Simulation summary

compound, space group, method, magnetic moment [μB/atom], experiment
Nb2Mn2FeSi, C2/m, DFT (r2SCAN), 0.00, -
Ca2PdAu, Fm-3m, DFT (r2SCAN), 0.00, -
Ba7Ge2S6, Imm2, r²SCANh, 0.00, -
Mg16ReAs7N24, Pm, r²SCANh, 0.00, -
BaMg3ZnTe5, P213, r²SCAN+rVV10, 0.00, -
Ti4GaPb2C2, P63/mmc, DFT (r2SCAN), 0.00, -
KNaNbSbO6, R3, DFT (r2SCAN), 0.00, -
CsCu2TaS4, Ama2, r²SCAN+rVV10, 0.00, -
Mn6In2B, P-3m1, DFT (r2SCAN), 0.00, -
Cr2C6SbTe2, P-6m2, SCAN, 0.00, -
PdPt2RhSe4I2F2, P1, rev-vdW-DF2, 0.00, -
CsPt5SnTe2, P4/mmm, DFT (r2SCAN), 0.00, -
Ta3VC4, Pm-3m, DFT (r2SCAN), 0.00, -
ZrMo3O8, P-3m1, DFT (r2SCAN), 0.00, -
Mo20FeSi42, P2, DFT (r2SCAN), 0.00, -
ordered Hf0.5Ti0.5O2, P2/c, DFT (r2SCAN), 0.00, -
palladium monogermanide, P4/nmm, DFT (PBEsol), 0.00, -
HgIn3Ge3SbO14, R-3m, DFT (r2SCAN), 0.00, -
ordered W0.5Mo0.5O3, Pc, DFT (r2SCAN), 0.00, -
K2SnSe3, Pnma, DFT (r2SCAN), 0.00, -
BaAu4Zn6, P-6m2, DFT (r2SCAN), 0.00, -
γ-gallium(II) selenide, R3m, rev-vdW-DF2, 0.00, -
ZrO(SeO3), Pnma, r²SCAN+rVV10, 0.00, -
AuInTe2, I-42d, r²SCAN+rVV10, 0.00, -
Li4Pb12SiO16, I-43m, DFT (r2SCAN), 0.00, -
HgSc2S4, Fd-3m, r²SCAN+rVV10, 0.00, -
Ni3Pd, P2/m, DFT (r2SCAN), 0.67, "Ni0.75Pd0.25 (alloy, Fm-3m): saturation moment per atom = 0.59 μB"
La9O9(O3)(O2)4, C2/m, DFT (r2SCAN), 0.00, -
beta-GaAlO3, -, DFT (r2SCAN), 0.00, -
LuBiO4, I41/amd, HSE06+D3, 0.00, -
Ba2SrB6S12, R-3, DFT (r2SCAN), 0.00, -
InZr3N5, Cmcm, DFT (r2SCAN), 0.00, -